First-principles data

## TiGeO₄ (Pmn2₁)
LDA+U results
calculated energy gap: 1.7 eV

## WSe2, Nb substituting for W in a sheet, 25% Nb
DFT (PBE) results
remark: doubtful
M_tot per cell: 0.461 μ_B
maximum local spin moment: 0.079 μ_B

## In₂AlAsSb₂ (P3m1), Cd_Al, 1/4 substitution
r2SCAN meta-GGA results
substitution energy: 0.2 eV

## RuCoGeSi (P2₁)
DFT (PBEsol) results
heat of formation: -0.5 eV/atom

## tetradymite-type Bi₂Se₂Te, atomically thin sheet, 1-layer-thick film
HSE06@PBE results
E_vac − E_VBM: 6.2 eV

## zinc-blende tin monocarbide(110) surface, 3.6 Å slab, dangling bonds saturated with H
DFT (PBE) results
conduction band minimum below the vacuum level: 1.7 eV

## MgO (Fm-3m), (110) surface, 16.5 Å film
HSE03 results
calculated minimum vertical band gap: 3.228 eV
experiment: bulk MgO (Fm-3m): band gap = 7.8 eV

## CrCo(110) surface (P4/mmm), d_slab = 8.6 Å
DFT (PBE) results
remark: doubtful: it includes the strain energy of another functional's geometry
surface energy σ: 3.3 J/m^2

## FePt2Ni (Pmmm), (110) surface, 6.5 Å film
DFT (PBEsol) results
DOS near EF (about ±0.2 eV): 1.083 states/eV per atom
spin polarization P close to the Fermi level: -53.57 %
maximum local spin moment: 3.090 μ_B

## SiO₂ (silicon dioxide) (I4̄), (110) face, d_slab = 6.3 Å
optB88-vdW results
E_vac − E_VBM: 8.3 eV
experiment: SiO2 (amorphous): ionisation energy = 9.4 eV

## Ni₄Mn₃Al (Im3̄m)
r2SCAN meta-GGA results
DOS near EF (about ±0.4 eV): 0.502 states/eV per atom
spin polarization P close to the Fermi level: -34.92 %
maximum local spin moment: 3.684 μ_B

## SrCeO₃ (strontium cerium oxide) (P3m1), K_Sr, 1/6 substitution
HSE06+D3(BJ) results
calculated width of the largest electronic gap close to EF: 3.267 eV
calculated occupied-unoccupied gap: 0.000 eV
maximum local spin moment: 0.122 μ_B

## ordered Cd₀.₂₅Zn₀.₇₅O(010) surface (Cm), d_slab = 6.6 Å
DFT (PBE) results
conduction band minimum below the vacuum level: 4.8 eV

## CoNi₃Si₈ (Pmmm)
DFT-LDA results
DOS near EF (about ±0.4 eV): 0.192 states/eV per atom

## NbSiC₂ (P6₃mc), Sc_Nb, 1/8 substitution
DFT-LDA results
DOS near EF (about ±0.4 eV): 0.346 states/eV per atom

## fluorite-type Al2Cu (Fm-3m), neutral Cu vacancy, 24-atom cell
r2SCAN meta-GGA results
average nearest-neighbor outward relaxation at the defect site: -0.014 Å
maximum host-atom displacement Δr_max: 0.014 Å

## RuNiAl₂(110) surface (P4/mmm), d_slab = 6.3 Å
r2SCAN meta-GGA results
work function: 4.8 eV

## ordered Mg₀.₅Cd₀.₅Ag(110) surface (Fm3̄m), d_slab = 7.0 Å
DFT (PBEsol) results
average nearest-neighbour interatomic distance: 2.834 Å
film thickness measured between the outermost atomic centers: 4.886 Å
shortest interatomic contact: 2.812 Å

## MnFe₂Co (P3m1)
PET-OMat-S (machine-learned potential) results
lowest zone-centre optic mode frequency (negative when imaginary): 147.8 cm^-1

## CoPd(112̄0) surface (P6̄m2), d_slab = 5.3 Å
DFT (PBEsol) results
average nearest-neighbour interatomic distance: 2.406 Å
film thickness measured between the outermost atomic centers: 4.111 Å
shortest interatomic contact: 2.306 Å

## Ba₂IrO₄ (I4/mmm), neutral V_O (next to 2 Ir), relative to the pure elements, supercell of 35 atoms
DFT-LDA results
defect formation energy: 3.7 eV

## AlGa₃C₂O₂ (Pm)
revPBE+D3 results
remark: doubtful: it includes the strain energy of another functional's geometry
ΔE_mix vs. R3m Ga₂CO and R3m Al₂CO: -15.34 meV per atom

## beta-gallium(II) selenide, Ge_Ga, 1/16 substitution
DFT-LDA results
remark: doubtful: it includes the strain energy of another functional's geometry
substitution energy: 1.6 eV

## 1T''-niobium(IV) telluride, neutral V_Nb (site 1 of 2), 27-site supercell
DFT (PBEsol) results
DOS near EF (about ±0.4 eV): 0.518 states/eV per atom